Calculated properties

hybrid DFT (HSE06) gives rock salt SrTe a lattice constant a of 6.699 Å. Experimentally, SrTe (Fm-3m) has a = 6.66 Å (cF8).
DFT (r2SCAN) predicts that Rh has a lattice constant a of 3.801 Å. When Rh (Fm-3m) is measured, a = 3.8 Å (cubic close packed, electrolytically deposited).
r2SCAN+rVV10 gives LaVO<sub>4</sub> (space group P2<sub>1</sub>/c) a lattice constant a of 6.701 Å, a lattice constant b of 7.259 Å, a lattice constant c of 8.369 Å and a cell angle β of 125.87 degrees. Experimentally, it has b = 7.281, c = 6.722 Å (monoclinic (monazite type), powder, P21/n setting, XRD reference data, on the paper's own axes).
BEEF-vdW gives tetragonal NaBH<sub>4</sub> (space group P4<sub>2</sub>/nmc) a lattice constant a of 4.388 Å and a lattice constant c of 5.884 Å. In experiments on it, a = 4.354, c = 5.907 Å (tetragonal, 78 K, body-centred cell, X-ray diffraction).